Simulation summary

* PdSeO₃, freestanding sheet: HSE06@PBE theoretical minimum direct band gap 3.010 eV
* Cd₅SeTe₄ (I4̄, #82), ε_[110] = +3%, uniaxial: HSE06@PBE theoretical minimum direct band gap 1.336 eV; vs lab value: unstrained Cd5SeTe4 (alloy, F-43m): band gap = 1.43 eV (photoluminescence)
* NaCuTe (P4/nmm): DFT (LDA) theoretical minimum direct band gap 0.794 eV
* orthorhombic BaTiO₃: GW (G₀W₀@PBE) theoretical minimum direct band gap 4.082 eV; vs lab value: BaTiO3 (P4mm): smallest direct gap = 3.05 eV (298 K, optical absorption)